compound	symmetry	system	lab value	functional	remark	result
In2B2N3As	Cm	at 10 GPa	-	GGA-PBE	-	lattice constant a 11.97 Å; lattice constant b 3.248 Å; lattice constant c 5.472 Å; density 6.338 g/cm³; mean distance to the nearest neighbour 1.733 Å; shortest distance from As to its first shell of neighbours 2.082 Å
MoWO5	Amm2	-	-	GGA-PBEsol	-	volume 13 Å³/atom
InSc2Y2N5	I4/mmm, tetragonal	-0.5% (001) biaxial strain	-	SevenNet-l3i5 (machine-learned potential)	-	volume 13 Å³/atom
diantimony triselenide	-	2D sheet	-	HSE06@PBE	-	electron affinity 4.8 eV
Sn5SeTe4	I4/mmm, tetragonal	-	-	MACE-MPA-0 (machine-learned potential)	-	elastic constant C44 10.78 GPa; Poisson's ratio (Hill average) 0.278; longitudinal speed of sound in a polycrystal 3.241 km/s; transverse speed of sound in a polycrystal 1.796 km/s; elastic Debye temperature 188.2 K
anduoite (ruthenium diarsenide)	-	at 16 GPa	-	r²SCAN	-	lowest optical phonon at the zone centre (negative if imaginary) 141.4 cm⁻¹
magnesium zirconium trioxide	Cm, monoclinic	-	-	GGA-PBE	-	volume 12 Å³/atom
CaZn3O4	Amm2	+2% biaxial strain in the (010) plane	-	mBJ	-	mean electron effective mass 0.40 m_e
GaInSe2	P63mc, hexagonal	-	-	PET-OMAD-S+D3(BJ) (machine-learned potential)	-	elastic constant C44 8.54 GPa
H2CdGeO4	Pm, monoclinic	biaxially strained by -3% in the (001) plane, cell otherwise fixed	-	GGA-PBEsol	-	computed band gap 1.7 eV
PdPt3GeSi3	Pm, monoclinic	-1% (100) biaxial strain	-	GGA-PBEsol	-	volume 15 Å³/atom
Ti3HfN4	Cmmm, orthorhombic	+3% (100) biaxial strain	-	r²SCAN	-	volume 11 Å³/atom
L10 PdNi	-	sheared by +3.6% between the [100] and [001] axes	-	GGA-PBE	-	density of states within about 0.2 eV of the Fermi level 1.667 states/eV per atom; mean Fermi velocity 2.710 10⁵ m/s; spin polarisation near the Fermi level -76.78 %; largest spin moment on one atom 0.773 μB; energy relative to the unstrained cell 5.691 meV/atom; shear stress 3.775 GPa
cubic Laves phase Co2Ti	-	-	a = 6.704 Å (MgCu2 type (C15), Ti-rich side, X-ray diffraction)	GGA-PBE	-	lattice constant a 6.663 Å; density 7.444 g/cm³; mean distance to the nearest neighbour 2.491 Å
hafnium zirconate	Pmmn, orthorhombic	-	-	GGA-PBE	doubtful: it includes the strain energy of another functional's geometry	formation energy -3.5 eV/atom
TiY3O6	P-62m, hexagonal	-	-	HSE03	-	computed band gap 0.0 eV
Ba2ZrTiO6	Fm-3m	-	-	LDA	-	volume 13 Å³/atom
zinc-blende GaSb	F-43m	-0.8% uniaxial strain along [001]	unstrained GaSb (F-43m): band gap 0.67 eV (direct)	HSE06@PBE	-	computed smallest direct gap 0.944 eV
Pd2HoCa	Fm-3m, cubic	+1.5% (001) biaxial strain	-	GGA-PBE	not the ground state	net magnetic moment 0.9 μB/atom
4H-SiC	P63mc	-0.75% biaxial strain in the (0001) plane	-	LDA	-	energy relative to the unstrained cell 2.681 meV/atom; mean in-plane stress, positive in tension -4.795 GPa
LuLaMgO4	I4mm, tetragonal	at 12 GPa	-	MACE-MPA-0 (machine-learned potential)	-	volume 12 Å³/atom
barium metatitanate	C2221, orthorhombic	under uniaxial strain of +1.5% in the [001] direction	-	rigid-ion Morse (force field)	doubtful	energy relative to the unstrained cell 2.593 meV/atom; uniaxial stress, positive in tension 4.149 GPa
Al2Ga2N3As	Cm, monoclinic	under uniaxial strain of -1.5% in the [001] direction	-	GGA-PBE	-	lattice constant a 12.47 Å; lattice constant b 3.400 Å; lattice constant c 5.805 Å; density 4.697 g/cm³; mean distance to the nearest neighbour 2.012 Å; shortest distance from As to its first shell of neighbours 2.283 Å
MoVN2	P-3m1, trigonal	+3% (0001) biaxial strain	-	GGA-PBEsol	-	lattice constant a 2.863 Å; lattice constant c 5.366 Å; density 7.623 g/cm³; mean distance to the nearest neighbour 2.105 Å; shortest distance from V to its first shell of neighbours 2.081 Å; longest distance from V to its first shell of neighbours 2.081 Å
TeMoO6	Pmm2, orthorhombic	at 12 GPa	-	GGA-PBE	-	lattice constant a 3.730 Å; lattice constant b 7.454 Å; lattice constant c 3.785 Å; density 5.042 g/cm³; mean distance to the nearest neighbour 1.835 Å; shortest distance from Te to its first shell of neighbours 1.865 Å
CrNb3Ti2N6	P3m1, trigonal	under uniaxial strain of +2% in the [11-20] direction	-	r²SCAN	-	net magnetic moment 0.2 μB/atom
palladium	-	-	shear modulus 43.6 GPa (fcc, 298 K, annealed), Young's modulus 124 GPa (fcc), C11 227.1 GPa (cubic, single crystal), C12 176.1 GPa (0 K, adiabatic)	GGA-PBE	-	density of states within about 0.2 eV of the Fermi level 2.227 states/eV per atom; mean Fermi velocity 2.757 10⁵ m/s; shear modulus (Hill average) 42.71 GPa; Young's modulus (Hill average) 118.2 GPa; elastic constant C11 200.2 GPa; elastic constant C12 152.5 GPa
ZrHfAl4C5	R3m, rhombohedral	-1.6% (0001) biaxial strain	-	GGA-PBE	-	density of states within about 0.4 eV of the Fermi level 0.155 states/eV per atom; energy relative to the unstrained cell 9.183 meV/atom; mean in-plane stress, positive in tension -7.894 GPa
MnW4	R-3m, rhombohedral	at 4.5 GPa	-	MACE-MPA-0 (machine-learned potential)	-	volume 15 Å³/atom
indium monophosphide	-	under uniaxial strain of +2.4% in the [001] direction	unstrained InP (F-43m): volume 25.41 Å³/atom (diffraction)	PET-OMat-S+D3(BJ) (machine-learned potential)	-	volume 26 Å³/atom
W2S3Se	Cm	+1% biaxial strain in the (100) plane	-	GFN1-xTB (tight binding)	-	computed smallest direct gap 1.973 eV
CuAu-type GaInAs2	-	-	-	GGA-PBEsol	-	volume 25 Å³/atom